Calculated properties

rhombohedral KAl3(SO4)2(OH)6 [R-3m, #166]; DFT-r2SCAN; mean atomic volume: 9 Å³/atom; vs lab value: volume = 9.32 Å³/atom (diffraction)